Simulation summary

* tetragonal Ba₂SeH₂ in #139: r2SCAN+D3(BJ) static permittivity 12.3
* RbPtO6I in P312: r²SCAN static permittivity 6.8
* orthorhombic Mg₂SiO₄ (magnesium orthosilicate) in #36, at 5 GPa: r²SCAN static permittivity 13.5; vs observed: Mg2SiO4 (forsterite, Pnma) at ambient pressure: static permittivity 6.22 (298 K, at 1 MHz)
* CdGeO3 in R-3, on the lattice of ZnGeO3: r2SCAN+D3(BJ)-ATM static permittivity 9.2
* CsLi2BiBr6 in R-3, -0.5% biaxial strain in the (10-10) plane: r²SCAN static permittivity 9.3
* monoclinic Ba₆Se₃TeS₂ in #12: r²SCAN static permittivity 13.6
* orthorhombic BiInO₃ (bismuth indate) in #33, +2.4% biaxial strain in the (001) plane: r2SCAN+D4 static permittivity 48.9; vs observed: BiInO3 (Pnma): static permittivity 45 (film, impedance analyser)
* rhombohedral MgLu₂GeO₆ in #146, -2.4% biaxial strain in the (0001) plane: r²SCAN static permittivity 12.2